Calculated properties

tetragonal SrRhAuGa2 (space group P4/nmm) was studied in PBEsol, where its electronic density of states near the Fermi level (within about 0.2 eV) equals 0.439 states/eV per atom, its Hill shear modulus equals 30.92 GPa, its E_VRH equals 83.20 GPa, its single-crystal elastic constant C11 equals 132.1 GPa, its single-crystal elastic constant C12 equals 64.53 GPa and its single-crystal elastic constant C13 equals 76.21 GPa.

trigonal Pd2Te2SeS (space group P3m1) was studied in rev-vdW-DF2, where its electronic density of states near the Fermi level (within about 0.2 eV) equals 0.418 states/eV per atom.

Within PBEsol, tetragonal Sc5PdGa4 (space group P4/mmm) is found to have an electronic density of states near the Fermi level (within about 0.2 eV) of 0.434 states/eV per atom, a Hill shear modulus of 39.49 GPa, an E_VRH of 103.5 GPa, a single-crystal elastic constant C11 of 114.2 GPa, a single-crystal elastic constant C12 of 82.40 GPa and a single-crystal elastic constant C13 of 78.21 GPa.

A (100) surface slab of SrInP (about 7 Å thick (on the ordered crystal's own axes), with Ba for the outermost Sr) was studied in WC (remark: doubtful), where its electronic density of states near the Fermi level (within about 0.2 eV) equals 0.403 states/eV per atom.

hexagonal CrPdAs (space group P-62m) was studied in PBEsol, where its electronic density of states near the Fermi level (within about 0.2 eV) equals 0.495 states/eV per atom, its spin polarization near the Fermi level equals 18.47 % and its largest local magnetic moment (spin contribution) equals 2.652 μB.

The (001) surface of HfZrCoAs (space group P21/m) (14.0 Å film) was studied in mBEEF, where its electronic density of states near the Fermi level (within about 0.2 eV) equals 0.846 states/eV per atom.

the (001) orthorhombic CuPtSb surface (space group Cmce) (9.7 Å film) was studied in HISS, where its electronic density of states near the Fermi level (within about 0.2 eV) equals 0.352 states/eV per atom.

tetragonal Cr8Rh (space group I4/mmm) was studied in r2SCAN+rVV10, where its electronic density of states near the Fermi level (within about 0.2 eV) equals 0.907 states/eV per atom.

the (100) orthorhombic ZnVO3 surface (space group Pnma) (7.7 Å film) was studied in r2SCAN, where its electronic density of states near the Fermi level (within about 0.2 eV) equals 0.202 states/eV per atom, its spin polarization near the Fermi level equals 100 % and its largest local magnetic moment (spin contribution) equals 1.331 μB.

Within HSE06, a (001) surface slab of ZrAg4 (about 14 Å thick ({110} on the underlying cubic axes), with Cd for the outermost Ag) is found to have an electronic density of states near the Fermi level (within about 0.2 eV) of 0.459 states/eV per atom.

Within HSE06, the (11-20) surface of Nb4B2SnGe (space group P-6m2) (6.5 Å film) is found to have an electronic density of states near the Fermi level (within about 0.2 eV) of 0.388 states/eV per atom.

The (10-10) surface of Mg3CuAl3Ge2 (space group P-62m) (11.6 Å film) was studied in LDA, where its electronic density of states near the Fermi level (within about 0.2 eV) equals 0.276 states/eV per atom.

A (010) surface slab of Au6Ag5Sn (about 9 Å thick ({11-20} on the underlying hexagonal axes), with Pd for the outermost Ag) was studied in PBEsol (remark: doubtful), where its electronic density of states near the Fermi level (within about 0.2 eV) equals 0.367 states/eV per atom.

Within r2SCAN, orthorhombic BaNd2CoO5 (space group Immm) is found to have an electronic density of states near the Fermi level (within about 0.2 eV) of 0.131 states/eV per atom, a spin polarization near the Fermi level of -94.89 % and a largest local magnetic moment (spin contribution) of 2.883 μB. As measured, it has an ordered moment of 3.08 μB (for Co, 1.5 K, neutron powder diffraction).

Within r2SCAN, the (110) monoclinic Fe3Ni7 surface (space group C2/m) (13.4 Å film) is found to have an electronic density of states near the Fermi level (within about 0.2 eV) of 0.656 states/eV per atom, a spin polarization near the Fermi level of -61.87 % and a largest local magnetic moment (spin contribution) of 3.321 μB.

the (100) tetragonal Ti2Pd2In surface (space group P4/mbm) (3.7 Å film) was studied in r2SCAN+SOC, where its electronic density of states near the Fermi level (within about 0.2 eV) equals 1.360 states/eV per atom.

Within PBEsol+SOC, Heusler TiCo2Si is found to have an electronic density of states near the Fermi level (within about 0.2 eV) of 0.469 states/eV per atom, a largest local magnetic moment (spin contribution) of 0.975 μB and a largest single-atom μ_orb (magnitude) of 0.026 μB.

the (100) tetragonal MgLaPdSi2 surface (space group I-4m2) (10.4 Å film) was studied in r2SCAN+D3(BJ)-ATM+SOC, where its electronic density of states near the Fermi level (within about 0.2 eV) equals 0.370 states/eV per atom.

Within r2SCAN, the (010) surface of Mg2Pt3Al (space group Cmmm) (6.2 Å film) (remark: doubtful) is found to have an electronic density of states near the Fermi level (within about 0.2 eV) of 0.321 states/eV per atom.

Within HSE06, the (001) orthorhombic SnGe2 surface (space group Cmcm) (13.7 Å film, hydrogen-capped) is found to have an electronic density of states near the Fermi level (within about 0.2 eV) of 0.028 states/eV per atom.

Within r2SCAN, the (11-20) trigonal Co2NiCu3 surface (space group P3m1) (6.2 Å film) is found to have an electronic density of states near the Fermi level (within about 0.2 eV) of 0.633 states/eV per atom, a spin polarization near the Fermi level of -52.14 % and a largest local magnetic moment (spin contribution) of 2.157 μB.

A (110) surface slab of MnBiO4 (about 8 Å thick (on the ordered crystal's own axes), with S for the outermost O) was studied in r2SCAN, where its electronic density of states near the Fermi level (within about 0.2 eV) equals 0.200 states/eV per atom, its spin polarization near the Fermi level equals 100 % and its largest local magnetic moment (spin contribution) equals 2.468 μB.

Within r2SCAN+SOC, tetragonal CaLaCo4P4 (space group P4/mmm) is found to have an electronic density of states near the Fermi level (within about 0.2 eV) of 0.503 states/eV per atom, a largest local magnetic moment (spin contribution) of 0.745 μB and a largest single-atom μ_orb (magnitude) of 0.020 μB.

the (100) tetragonal GdMn2Si2 surface (space group I4/mmm) (7.7 Å film) was studied in HSE03, where its electronic density of states near the Fermi level (within about 0.2 eV) equals 0.406 states/eV per atom, its spin polarization near the Fermi level equals 31.32 % and its largest local magnetic moment (spin contribution) equals 7.305 μB.